Compound	Space group	Case	Theory	Result	lab value
SrPd<sub>2</sub>Al<sub>5</sub>	Immm	-	DFT-r2SCAN	real part of the dielectric function at 633 nm -3.6; ε″(633 nm) 17	-
InNb4Te8	Imm2	-	r²SCAN+rVV10	Te 5s-band center vs. VBM (occupied states) -11.17 eV; 5p orbital population per Te atom (occupied states) 4.2; Te 5p-band center vs. VBM (occupied states) -2.80 eV	-
C<sub>13</sub>H<sub>9</sub>Cl<sub>2</sub>N<sub>5</sub>OS<sub>2</sub>	P-1	-	r²SCAN+rVV10 shifted to the HSE06 gap	static refractive index n(0) 1.83; high-frequency relative permittivity 3.35; index of refraction at 589 nm 1.88; birefringence in the long-wavelength limit 0.275; birefringence (λ = 589 nm) 0.307; reciprocal dispersive power 22	-
YCo2B2	I4/mmm	-	DFT-r2SCAN	mean atomic volume 11.8 A^3/atom	volume = 11.84 Å³/atom (diffraction)
Sr2NiPtAl4	Amm2	-	DFT-r2SCAN	3d orbital population per Ni atom (occupied states) 9.0; Ni 3d-band center vs. E<sub>F</sub> (occupied states) -2.00 eV; 5d orbital population per Pt atom (occupied states) 9.1; Pt 5d-band center vs. E<sub>F</sub> (occupied states) -4.05 eV; 3p orbital population per Al atom (occupied states) 2.5; Al 3p-band center vs. E<sub>F</sub> (occupied states) -2.77 eV	-
PaCmO4	R-3m	-	DFT-HSE06	calculated E<sub>g</sub> (direct) 3.99 eV; calculated E<sub>g</sub>^SOC 3.50 eV	-
SrMgAl<sub>4</sub>	P6/mmm	-	DFT-r2SCAN	worst-axis resistivity scaling figure of merit ρ<sub>0</sub> × λ 19.2 ×10⁻¹⁶ Ω m²	-
ThIrAl	P-62m	193Ir Mössbauer spectrum	DFT-r2SCAN	⟨δ⟩ relative to Ir metal 1.76 mm/s	-
GaPSeS<sub>3</sub>	P1	-	DFT-r2SCAN	conduction-band effective mass at 11° from the normal to the (001) plane 0.62 m₀; m<sub>e</sub>* at 16° from a 1.1 m₀; conduction-band effective mass at 16° to the b direction 1.7 m₀	-
Sc<sub>4</sub>InSnC<sub>2</sub>	P-6m2	-	DFT-r2SCAN	intensity reflection coefficient at 450 nm 39 %; intensity reflection coefficient at 550 nm 51 %; intensity reflection coefficient at 633 nm 54 %; intensity reflection coefficient at 650 nm 55 %	-
orthorhombic BaSi2	Pnma	-	DFT-r2SCAN	electron effective mass along the c axis 0.47 m₀; conduction-band effective mass along b 0.54 m₀; effective electron mass in the a direction 1.1 m₀	-
hexagonal Tb(OH)<sub>3</sub>	-	-	DFT-r2SCAN	VB1–VB2 splitting 0.66 eV	-